First-principles data

AgHf2N3 in R-3m, No. 166, (11-20) facet, film 4.9 angstroms in thickness; DFT-PBEsol; calculated smallest direct gap 0.378 eV
alpha-PbO2-type SnO2 in Pbcn, (001) surface, 10.6 Å film; DFT-r2SCAN; calculated smallest direct gap 0.902 eV [experiment: SnO2 (Pbcn): band gap 3.74 eV (film, optical transmission)]
InGaS2 in R3m, No. 160, two-dimensional structure, 1-layer slab; DFT (LDA); calculated smallest direct gap 1.931 eV
SnGe in F-43m, (110) surface, 6.6 Å film, hydrogen-capped; PW91; calculated smallest direct gap 0.953 eV
Zn2SeTe in P3m1, No. 156, (11-20) facet, film 8.4 angstroms in thickness; HSE06@PBE; calculated smallest direct gap 2.735 eV [experiment: bulk ZnSe0.5Te0.5 (alloy, F-43m): band gap 2.12 eV]
InGaSe2 in R3m, No. 160, two-dimensional structure, 4L; HSE06@PBE; calculated smallest direct gap 1.190 eV
InGaSSe in P3m1, No. 156, two-dimensional structure, 1-layer slab; PBE+D3(BJ); calculated smallest direct gap 1.365 eV
rhombohedral InSe; HSE06@PBE; calculated smallest direct gap 1.001 eV [experiment: smallest direct gap 1.35 eV (rhombohedral)]
monoclinic Ba2BiTaO6; AM05; calculated smallest direct gap 2.500 eV [experiment: Ba2BiTaO6 (R-3): band gap 3.2 eV (film, 40 nm, optical absorption)]
BaCd2P2 in P-3m1, No. 164, (11-20) facet, film 4.5 angstroms in thickness; HSE06@PBE; calculated smallest direct gap 1.657 eV [experiment: bulk BaCd2P2 (P-3m1): band gap 1.46 eV (powder, photoluminescence)]
AlBN2 in R3m, No. 160, (11-20) facet, film 5.7 angstroms in thickness; DFT-PBEsol; calculated smallest direct gap 2.523 eV
4H-SnS2 in P63mc; PBEsol+D3(BJ); calculated smallest direct gap 1.134 eV [experiment: SnS2 (CdI2 type (C6), P-3m1): smallest direct gap 2.88 eV (direct transition, optical absorption)]
MgZnO2 in R-3m, No. 166, (11-20) facet, film 7.5 angstroms in thickness; PBE0@PBE; calculated smallest direct gap 3.344 eV [experiment: MgZnO2 (alloy, P63mc): band gap 4.5 eV (film)]
zinc-blende CdSe, (110) facet, film 11.0 angstroms in thickness; DFT (LDA); calculated smallest direct gap 1.046 eV [experiment: bulk CdSe (zincblende, F-43m): band gap 1.7 eV (300 K)]
α-GeS, two-dimensional structure, 5L; HSE03; calculated smallest direct gap 1.730 eV [experiment: bulk GeS (Pnma): smallest direct gap 1.7 eV (single crystal, 20 K, photoreflectance)]
TiSiO4 in P2_1, No. 4, (001) facet, film 4.8 angstroms in thickness; DFT-HSE06; calculated smallest direct gap 2.252 eV
wurtzite ZnS in P63mc, (10-10) surface, 13.0 Å film; DFT-HSE06; calculated smallest direct gap 3.642 eV [experiment: bulk ZnS (2H, P63mc): band gap 3.91 eV (2 K, gap at Gamma)]
HfSnS4 in Imma, No. 74; GLLB-SC; calculated smallest direct gap 1.196 eV
HfZrO4 in Pmmn, (010) surface, 5.4 Å film; HSE06@PBE; calculated smallest direct gap 4.310 eV
CdHgZnS3 in P3m1, No. 156, (11-20) facet, film 8.2 angstroms in thickness; HSE06@PBE; calculated smallest direct gap 2.300 eV
corundum-type In2O3 in R-3c; PBE0@PBE; calculated smallest direct gap 3.169 eV [experiment: In2O3 (Ia-3): band gap 2.6 eV]
CdP2SnS6 in R-3, No. 148; HSE06@PBE; calculated smallest direct gap 2.146 eV
AlBr3 in C2/m, No. 12, two-dimensional structure, 2L; PBEsol+D3(BJ); calculated smallest direct gap 3.880 eV
InScO3 in P3m1, No. 156, (11-20) facet, film 8.4 angstroms in thickness; DFT-HSE06; calculated smallest direct gap 3.632 eV